formula; space group; theory; remark; result; observed
K4CeY3Se8; R-3m; r²SCAN+rVV10; -; "valence band edge splitting ΔEv between spin channels 1.48 eV; opposite-spin conduction band edge above the CBM 0.04 eV"; -
monoclinic C7H4ClFO; P2_1/c; r²SCAN+rVV10; -; "hole mass parallel to the c-axis 1.6 m₀; mh* along b 9.8 m₀; mh* normal to the bc plane 13 m₀"; -
orthorhombic Ti3Ga2Al; Cmmm; r2SCAN; -; "shear elastic modulus 80.3 GPa; Young modulus 199 GPa; Poisson coefficient 0.24; calculated density 5.49 g/cm^3; bulk modulus of elasticity 126 GPa; universal anisotropy factor AU 0.62"; -
orthorhombic NiCuZn2; Pmmn; r2SCAN; -; "dNN(Cu–Zn) 2.50 Å; dNN(Ni–Zn) 2.53 Å"; -
tetragonal La2AgGa; P4/mmm; r2SCAN; metallic, and in good metals electrons carry most of the heat; "K/G 2.84; vl 3.39 km/s; S-wave velocity VS 1.66 km/s; vm 1.86 km/s; Debye temperature θD 184 K; κL,min 0.41 W/(m K)"; -
orthorhombic KLuMnS3; Cmcm; r2SCAN; -; cell volume per atom 24.3 A^3/atom; -
tetragonal FeNi2Zn; P4/mmm; r2SCAN; -; "μ_0M_s 0.99 T; P(EF) -43 %"; -
orthorhombic Ca2Ag4Al5; Fmmm; r2SCAN; -; "400–700 nm absorption cross section per volume of a sphere in water in the small-particle limit 17 μm²/μm³; 700–1350 nm absorption cross section per volume of a sphere in water in the small-particle limit 4.9 μm²/μm³"; -
CsCu2IBrCl; P21/m; r²SCAN+rVV10; -; ΔEf -0.98 eV per atom; -
orthorhombic ordered Rb1.5Na0.5S; Ibam; r²SCAN+rVV10; -; "dNN(Na–S) 2.84 Å; dNN(Rb–S) 3.22 Å"; -
K3Nb8O21; P63/mcm; r2SCAN; -; cell volume per atom 13.7 A^3/atom; volume = 13.67 Å³/atom (diffraction)
cubic PdAgAuIn; F-43m; r2SCAN; -; cell volume per atom 17.4 A^3/atom; -
C14H19BrO4; P21; r²SCAN+rVV10; -; "dNN(C–H) 1.09 Å; dNN(C–O) 1.21 Å; minimum C–C interatomic distance 1.51 Å; dNN(C–Br) 1.98 Å"; -
orthorhombic CaRhGa; Pnma; r2SCAN; -; "Drude plasma frequency 3.51 eV; rms electron group velocity at EF 4.77 ×10⁵ m/s; bulk resistivity × electron mean free path 20.4 ×10⁻¹⁶ Ω m²; plasma frequency along the direction where it is lowest 2.35 eV; largest principal value of ωp 4.20 eV; ρλ along the most favorable axis 14.8 ×10⁻¹⁶ Ω m²"; -
trigonal Tl3AcAs2O6; P-3m1; r2SCAN; -; "average net Bader charge per Tl atom 0.72 e; average net Bader charge per Ac atom 2.32 e; average net Bader charge per As atom 1.70 e; average net Bader charge per O atom -1.31 e"; -
tetragonal NbPd14Au; P4/mmm; r2SCAN; -; "average net Bader charge per Nb atom 1.59 e; average net Bader charge per Pd atom -0.10 e; average net Bader charge per Au atom -0.15 e"; -
BaAg10In2; Fmmm; r2SCAN; -; "ε″ (interband, 0.5 eV) 101; ε″ (interband, 0.75 eV) 70; ε″ (interband, 1 eV) 65; ε″ (interband, 1.25 eV) 39; ε″ (interband, 1.5 eV) 24; ε″ (interband, 2 eV) 10"; -
monoclinic Mg3Hf2ZrN6; C2/m; r2SCAN; -; "C44 104 GPa; C55 104 GPa; C66 181 GPa; C15 35.2 GPa; C25 -35.1 GPa; C35 0.1 GPa"; -
hexagonal NdCdTl; P6_3/mmc; r2SCAN; -; "ε″ (interband, 3 eV) 17; ε″ (interband, 5 eV) 6.1"; -
K2Mg2InCl7; I4/mmm; r²SCAN+rVV10 shifted to the HSE06 gap; -; "photon energy at which the direct absorption coefficient reaches 1 μm⁻¹ 5.07 eV; calculated absorption edge offset above Eg 0.08 eV; photon energy at which the direct absorption coefficient reaches 10 μm⁻¹ 5.31 eV; 589 nm absorption coefficient due to k-conserving transitions 0.00 per μm; photovoltaic efficiency limit of a 0.5 μm film from direct optical transitions 0.0 %"; -
Sr2YAu2; P4/mbm; r2SCAN; -; DOS at EF 0.65 per eV per atom; -
monoclinic Ba5Si; C2/m; r2SCAN; -; "dNN(Ba–Si) 3.36 Å; minimum Ba–Ba interatomic distance 3.70 Å"; -
monoclinic MgNb2O6 (magnesium metaniobate); P2_1/c; r2SCAN; -; "dNN(Nb–O) 1.87 Å; dNN(Mg–O) 1.99 Å"; -
tetragonal Cs2KCa2Cl7; I4/mmm; HSE06; -; calculated band gap 6.40 eV; -
monoclinic La2IrSn; P2_1/m; r2SCAN; -; "average QTAIM atomic volume of La 24.5 Å^3; average QTAIM atomic volume of Ir 30.9 Å^3; average QTAIM atomic volume of Sn 35.8 Å^3"; -
Sc4MgPdGa2; R-3m; r2SCAN; -; "real part of the dielectric function at 633 nm -0.83; Im(ε) at 633 nm 20"; -
monoclinic Na3Sc2PuSe6; C2/m; r2SCAN; -; "mh* along b 2.2 m₀; mh* along a 6.0 m₀; mh* (⊥ ab plane) 48 m₀"; -
monoclinic C12H8Cl2N2; P2_1/c; r²SCAN+rVV10; -; "average QTAIM atomic volume of C 10.3 Å^3; average QTAIM atomic volume of H 6.3 Å^3; average QTAIM atomic volume of N 14.7 Å^3; average QTAIM atomic volume of Cl 29.1 Å^3"; -
HfZrAuN; Cmcm; r2SCAN; -; "N 2p PDOS per atom integrated over occupied states 4.1; EF-referenced center of mass of the occupied N 2p partial DOS -5.44 eV"; -
SnGe2Te2Se; Cmc21; r²SCAN+rVV10; -; "average QTAIM atomic volume of Sn 32.8 Å^3; average QTAIM atomic volume of Ge 25.2 Å^3; average QTAIM atomic volume of Te 41.8 Å^3; average QTAIM atomic volume of Se 33.2 Å^3"; -
rhombohedral CaMn4O8; R-3m; HSE06; -; largest unsigned sphere-projected magnetic moment among manganese sites 4.13 μ_B; -
tetragonal CrNi2Pd9; P4/mmm; r2SCAN; -; "dNN(Ni–Pd) 2.70 Å; minimum Pd–Pd interatomic distance 2.71 Å; dNN(Cr–Pd) 2.72 Å"; -